DFT results

HfN on 1.8 nm HfO2 and 0.7 nm SiO2, cap plane with 2 Al, oxygen plane with 3 vacant, contact plane with 4 vacant
functional: drift-diffusion with the PBEsol/HSE06 barrier
threshold voltage: 0.519 V

ReSiB2P3 (P63mc)
functional: r2SCAN meta-GGA
calculated least direct gap: 0.97 eV

La2RuRhGe2 (P-4m2)
functional: r2SCAN meta-GGA
magnetic moment: 0.0 μB per atom

DyFeSi (P4/nmm)
functional: r2SCAN meta-GGA
formation energy: -0.6 eV per atom

0.5-micron AlInAs2 layer with 5E16/cm³ doping
functional: golden-rule ionisation rates on PBE orbitals with energies matched to HSE06
electrons' ionisation threshold: 3.35 eV

Os4B5 (P63/mmc), interstitial H
functional: r2SCAN meta-GGA
binding energy of one added H atom: -1.49 eV
volume that one added H atom takes up: 3.3 Å³
change of the cell's net moment with one H atom added: 0.00 μB

macedonite (lead(II) titanate)
functional: r2SCAN+rVV10
formation energy: -2.6 eV per atom
lab value: formation enthalpy -1194 kJ/mol (298 K, Kubaschewski's thermochemical tables)

BaAu (P63/mmc)
functional: DFT (PBE)
density: 7.33 g/cm³
energy above competing phases: 43 meV/atom
cohesive energy: 3.17 eV/atom
states at Fermi level: 0.62 per eV per atom

Ba3MgS3Cl2 (Pnma)
functional: r2SCAN+rVV10
magnetic moment: 0.0 μB per atom

Pt3Au/Ir(111) at +2% strain, 120 °C
functional: RPBE energies in a Boltzmann average over cells with 0 to 3 CO
CO coverage: 0.25 ML

CdBrCl (P2/m)
functional: r2SCAN+rVV10
volume: 27 Å³ per atom

BaCN2 (Pnnm)
functional: r2SCAN+rVV10
magnetic moment: 0.0 μB per atom